DFT results

crystal	space group	system	method	result	experimental value
SnGa8Zn12Cd3Ag8S32	No. 1	-	a learned potential, harmonic, on a structure that the potential relaxed and DFT didn't	lowest Γ-point optical phonon frequency from a machine-learned potential (negative if imaginary) 25 cm-1; highest Γ-point phonon frequency without LO-TO splitting (machine-learning potential) 398 cm-1; MLIP-predicted frequency of the softest cell-doubling mode (negative for an unstable mode) 17 cm-1; most negative phonon frequency (MLIP, 0 if no imaginary modes) 0 cm-1; maximum phonon frequency (machine-learning potential) 402 cm-1; average vibrational frequency calculated with a machine-learned force field 203 cm-1	-
CuGaO2	Pna21	-	a learned potential, harmonic, on a structure that the potential relaxed and DFT didn't	lowest Γ-point optical phonon frequency from a machine-learned potential (negative if imaginary) 37 cm-1; highest Γ-point phonon frequency without LO-TO splitting (machine-learning potential) 747 cm-1; MLIP-predicted frequency of the softest cell-doubling mode (negative for an unstable mode) 22 cm-1; most negative phonon frequency (MLIP, 0 if no imaginary modes) 0 cm-1; maximum phonon frequency (machine-learning potential) 757 cm-1; average vibrational frequency calculated with a machine-learned force field 323 cm-1	CuGaO2 (rhombohedral delafossite, R-3m): highest zone-centre phonon 729 cm⁻¹ (Raman spectroscopy)
In2Ca2S5	No. 164	-	a learned potential, harmonic, on a structure that the potential relaxed and DFT didn't	lowest Γ-point optical phonon frequency from a machine-learned potential (negative if imaginary) 32 cm-1; highest Γ-point phonon frequency without LO-TO splitting (machine-learning potential) 434 cm-1; MLIP-predicted frequency of the softest cell-doubling mode (negative for an unstable mode) 19 cm-1; most negative phonon frequency (MLIP, 0 if no imaginary modes) 0 cm-1; maximum phonon frequency (machine-learning potential) 434 cm-1; average vibrational frequency calculated with a machine-learned force field 204 cm-1	-
Sn3Ba2O8	No. 12	-	a learned potential, harmonic, on a structure that the potential relaxed and DFT didn't	lowest Γ-point optical phonon frequency from a machine-learned potential (negative if imaginary) 97 cm-1; highest Γ-point phonon frequency without LO-TO splitting (machine-learning potential) 639 cm-1; MLIP-predicted frequency of the softest cell-doubling mode (negative for an unstable mode) 47 cm-1; most negative phonon frequency (MLIP, 0 if no imaginary modes) 0 cm-1; maximum phonon frequency (machine-learning potential) 669 cm-1; average vibrational frequency calculated with a machine-learned force field 331 cm-1	-
Mg28CdZn2SnO32	I4/mmm	-	a learned potential, harmonic, on a structure that the potential relaxed and DFT didn't	lowest Γ-point optical phonon frequency from a machine-learned potential (negative if imaginary) 103 cm-1; highest Γ-point phonon frequency without LO-TO splitting (machine-learning potential) 717 cm-1; MLIP-predicted frequency of the softest cell-doubling mode (negative for an unstable mode) 85 cm-1; most negative phonon frequency (MLIP, 0 if no imaginary modes) 0 cm-1; maximum phonon frequency (machine-learning potential) 763 cm-1; average vibrational frequency calculated with a machine-learned force field 372 cm-1	-
lanthanum tantalum oxynitride (LaTaON2)	No. 69	-	a learned potential, harmonic, on a structure that the potential relaxed and DFT didn't	lowest Γ-point optical phonon frequency from a machine-learned potential (negative if imaginary) -213 cm-1; highest Γ-point phonon frequency without LO-TO splitting (machine-learning potential) 917 cm-1; MLIP-predicted frequency of the softest cell-doubling mode (negative for an unstable mode) -142 cm-1; most negative phonon frequency (MLIP, 0 if no imaginary modes) -213 cm-1; maximum phonon frequency (machine-learning potential) 917 cm-1	-
FeBi7Sb24Se48	No. 8	element: Fe	a learned potential, harmonic, on a structure that the potential relaxed and DFT didn't	lowest Γ-point optical phonon frequency from a machine-learned potential (negative if imaginary) 17 cm-1; highest Γ-point phonon frequency without LO-TO splitting (machine-learning potential) 250 cm-1; MLIP-predicted frequency of the softest cell-doubling mode (negative for an unstable mode) 9 cm-1; most negative phonon frequency (MLIP, 0 if no imaginary modes) 0 cm-1; maximum phonon frequency (machine-learning potential) 250 cm-1; average vibrational frequency calculated with a machine-learned force field 112 cm-1	-
Ta8Zn15PbN24	No. 1	element: Pb	a learned potential, harmonic, on a structure that the potential relaxed and DFT didn't	lowest Γ-point optical phonon frequency from a machine-learned potential (negative if imaginary) 56 cm-1; highest Γ-point phonon frequency without LO-TO splitting (machine-learning potential) 860 cm-1; MLIP-predicted frequency of the softest cell-doubling mode (negative for an unstable mode) 37 cm-1; most negative phonon frequency (MLIP, 0 if no imaginary modes) 0 cm-1; maximum phonon frequency (machine-learning potential) 871 cm-1; average vibrational frequency calculated with a machine-learned force field 354 cm-1	-
Ga8Si7CO28	No. 1	-	a learned potential, harmonic, on a structure that the potential relaxed and DFT didn't	lowest Γ-point optical phonon frequency from a machine-learned potential (negative if imaginary) 94 cm-1; highest Γ-point phonon frequency without LO-TO splitting (machine-learning potential) 1231 cm-1; MLIP-predicted frequency of the softest cell-doubling mode (negative for an unstable mode) 67 cm-1; most negative phonon frequency (MLIP, 0 if no imaginary modes) 0 cm-1; maximum phonon frequency (machine-learning potential) 1272 cm-1; average vibrational frequency calculated with a machine-learned force field 507 cm-1	-
Y7BeIn8Te16	R-3m	element: Be	a learned potential, harmonic, on a structure that the potential relaxed and DFT didn't	lowest Γ-point optical phonon frequency from a machine-learned potential (negative if imaginary) -163 cm-1; highest Γ-point phonon frequency without LO-TO splitting (machine-learning potential) 194 cm-1; MLIP-predicted frequency of the softest cell-doubling mode (negative for an unstable mode) -164 cm-1; most negative phonon frequency (MLIP, 0 if no imaginary modes) -164 cm-1; maximum phonon frequency (machine-learning potential) 194 cm-1	-
CaSiP2	P41212	-	a learned potential, harmonic, on a structure that the potential relaxed and DFT didn't	lowest Γ-point optical phonon frequency from a machine-learned potential (negative if imaginary) 39 cm-1; highest Γ-point phonon frequency without LO-TO splitting (machine-learning potential) 531 cm-1; MLIP-predicted frequency of the softest cell-doubling mode (negative for an unstable mode) 23 cm-1; most negative phonon frequency (MLIP, 0 if no imaginary modes) 0 cm-1; maximum phonon frequency (machine-learning potential) 533 cm-1; average vibrational frequency calculated with a machine-learned force field 266 cm-1	-
CaNiS2O8	No. 12	-	a learned potential, harmonic, on a structure that the potential relaxed and DFT didn't	lowest Γ-point optical phonon frequency from a machine-learned potential (negative if imaginary) -12 cm-1; highest Γ-point phonon frequency without LO-TO splitting (machine-learning potential) 1283 cm-1; MLIP-predicted frequency of the softest cell-doubling mode (negative for an unstable mode) -63 cm-1; most negative phonon frequency (MLIP, 0 if no imaginary modes) -63 cm-1; maximum phonon frequency (machine-learning potential) 1297 cm-1	-
Al7Mg16Ag8SbTe32	No. 121	-	a learned potential, harmonic, on a structure that the potential relaxed and DFT didn't	lowest Γ-point optical phonon frequency from a machine-learned potential (negative if imaginary) 22 cm-1; highest Γ-point phonon frequency without LO-TO splitting (machine-learning potential) 333 cm-1; MLIP-predicted frequency of the softest cell-doubling mode (negative for an unstable mode) 12 cm-1; most negative phonon frequency (MLIP, 0 if no imaginary modes) 0 cm-1; maximum phonon frequency (machine-learning potential) 335 cm-1; average vibrational frequency calculated with a machine-learned force field 151 cm-1	-
HgCu2SiS4	No. 31	element: Hg	a learned potential, harmonic, on a structure that the potential relaxed and DFT didn't	lowest Γ-point optical phonon frequency from a machine-learned potential (negative if imaginary) 34 cm-1; highest Γ-point phonon frequency without LO-TO splitting (machine-learning potential) 544 cm-1; MLIP-predicted frequency of the softest cell-doubling mode (negative for an unstable mode) 33 cm-1; most negative phonon frequency (MLIP, 0 if no imaginary modes) 0 cm-1; maximum phonon frequency (machine-learning potential) 561 cm-1; average vibrational frequency calculated with a machine-learned force field 228 cm-1	-
Cu15Sr8TlO16	No. 12	-	a learned potential, harmonic, on a structure that the potential relaxed and DFT didn't	lowest Γ-point optical phonon frequency from a machine-learned potential (negative if imaginary) -46 cm-1; highest Γ-point phonon frequency without LO-TO splitting (machine-learning potential) 674 cm-1; MLIP-predicted frequency of the softest cell-doubling mode (negative for an unstable mode) -78 cm-1; most negative phonon frequency (MLIP, 0 if no imaginary modes) -78 cm-1; maximum phonon frequency (machine-learning potential) 690 cm-1	-
LGS (La3Ga5SiO14)	No. 143	-	a learned potential, harmonic, on a structure that the potential relaxed and DFT didn't	lowest Γ-point optical phonon frequency from a machine-learned potential (negative if imaginary) 65 cm-1; highest Γ-point phonon frequency without LO-TO splitting (machine-learning potential) 965 cm-1; MLIP-predicted frequency of the softest cell-doubling mode (negative for an unstable mode) 22 cm-1; most negative phonon frequency (MLIP, 0 if no imaginary modes) 0 cm-1; maximum phonon frequency (machine-learning potential) 998 cm-1; average vibrational frequency calculated with a machine-learned force field 377 cm-1	-
SnZn7Cd16Se16S8	No. 6	-	a learned potential, harmonic, on a structure that the potential relaxed and DFT didn't	lowest Γ-point optical phonon frequency from a machine-learned potential (negative if imaginary) -15 cm-1; highest Γ-point phonon frequency without LO-TO splitting (machine-learning potential) 337 cm-1; MLIP-predicted frequency of the softest cell-doubling mode (negative for an unstable mode) -18 cm-1; most negative phonon frequency (MLIP, 0 if no imaginary modes) -18 cm-1; maximum phonon frequency (machine-learning potential) 340 cm-1	-
GaN5O14	No. 82	-	a learned potential, harmonic, on a structure that the potential relaxed and DFT didn't	lowest Γ-point optical phonon frequency from a machine-learned potential (negative if imaginary) -5 cm-1; highest Γ-point phonon frequency without LO-TO splitting (machine-learning potential) 2444 cm-1; MLIP-predicted frequency of the softest cell-doubling mode (negative for an unstable mode) -17 cm-1; most negative phonon frequency (MLIP, 0 if no imaginary modes) -18 cm-1; maximum phonon frequency (machine-learning potential) 2452 cm-1	-
cubic TiS2	Fd-3m	-	a learned potential, harmonic, on a structure that the potential relaxed and DFT didn't	lowest Γ-point optical phonon frequency from a machine-learned potential (negative if imaginary) -118 cm-1; highest Γ-point phonon frequency without LO-TO splitting (machine-learning potential) 396 cm-1; MLIP-predicted frequency of the softest cell-doubling mode (negative for an unstable mode) -82 cm-1; most negative phonon frequency (MLIP, 0 if no imaginary modes) -118 cm-1; maximum phonon frequency (machine-learning potential) 399 cm-1	-
MoLu2O6	No. 15	-	a learned potential, harmonic, on a structure that the potential relaxed and DFT didn't	lowest Γ-point optical phonon frequency from a machine-learned potential (negative if imaginary) 75 cm-1; highest Γ-point phonon frequency without LO-TO splitting (machine-learning potential) 887 cm-1; MLIP-predicted frequency of the softest cell-doubling mode (negative for an unstable mode) 44 cm-1; most negative phonon frequency (MLIP, 0 if no imaginary modes) 0 cm-1; maximum phonon frequency (machine-learning potential) 904 cm-1; average vibrational frequency calculated with a machine-learned force field 364 cm-1	-
CrTi7S24	Cm	-	a learned potential, harmonic, on a structure that the potential relaxed and DFT didn't	lowest Γ-point optical phonon frequency from a machine-learned potential (negative if imaginary) 80 cm-1; highest Γ-point phonon frequency without LO-TO splitting (machine-learning potential) 580 cm-1; MLIP-predicted frequency of the softest cell-doubling mode (negative for an unstable mode) 23 cm-1; most negative phonon frequency (MLIP, 0 if no imaginary modes) 0 cm-1; maximum phonon frequency (machine-learning potential) 582 cm-1; average vibrational frequency calculated with a machine-learned force field 263 cm-1	-
V3Pb2O9	No. 9	-	a learned potential, harmonic, on a structure that the potential relaxed and DFT didn't	lowest Γ-point optical phonon frequency from a machine-learned potential (negative if imaginary) -16 cm-1; highest Γ-point phonon frequency without LO-TO splitting (machine-learning potential) 979 cm-1; MLIP-predicted frequency of the softest cell-doubling mode (negative for an unstable mode) 15 cm-1; most negative phonon frequency (MLIP, 0 if no imaginary modes) -16 cm-1; maximum phonon frequency (machine-learning potential) 982 cm-1	-
vanadium(II) oxide (VO)	No. 59	-	a learned potential, harmonic, on a structure that the potential relaxed and DFT didn't	lowest Γ-point optical phonon frequency from a machine-learned potential (negative if imaginary) 429 cm-1; highest Γ-point phonon frequency without LO-TO splitting (machine-learning potential) 429 cm-1; MLIP-predicted frequency of the softest cell-doubling mode (negative for an unstable mode) 133 cm-1; most negative phonon frequency (MLIP, 0 if no imaginary modes) 0 cm-1; maximum phonon frequency (machine-learning potential) 502 cm-1; average vibrational frequency calculated with a machine-learned force field 329 cm-1	-
Pr2C2Te	No. 15	-	a learned potential, harmonic, on a structure that the potential relaxed and DFT didn't	lowest Γ-point optical phonon frequency from a machine-learned potential (negative if imaginary) 62 cm-1; highest Γ-point phonon frequency without LO-TO splitting (machine-learning potential) 1549 cm-1; MLIP-predicted frequency of the softest cell-doubling mode (negative for an unstable mode) 34 cm-1; most negative phonon frequency (MLIP, 0 if no imaginary modes) 0 cm-1; maximum phonon frequency (machine-learning potential) 1549 cm-1; average vibrational frequency calculated with a machine-learned force field 283 cm-1	-